DFT results

When Pt (space group Im-3m) is calculated with r2SCAN, the mean atomic volume is 15 Å³/atom. When Pt (Fm-3m) is measured, the volume is 15.09 Å³/atom (diffraction).
When CsYScThTe2 (space group P4mm) is calculated with r2SCAN, the density ρ is 6.49 g cm⁻³, the decomposition energy (negative if stable) is 119 meV per atom, the cohesive energy of the solid is 4.21 eV per atom and the DOS at the Fermi level is 0.62 per eV per atom.